First-principles data

Compound	Space group	System	observed	Theory	Result
Si₅C₃	I-42m	-1.5% uniaxial strain along [001]	-	non-SCC DFTB (tight binding)	E_strain 1.706 meV per atom; uniaxial tensile stress (negative in compression) -2.572 GPa
InBNAs	R3m	-	-	OFR2	density of electronic states g(E) within roughly 0.2 eV on either side of the Fermi level 0.035 states/eV per atom
Pt₃Ag	P-6m2	-	Pt3Ag (Pm-3m): volume 14.83 Å³/atom (diffraction)	TM	V/N 15.4 Å^3/atom
ZrNi6P4	P-6m2	-	-	DFT-PBEsol	B_0 207 GPa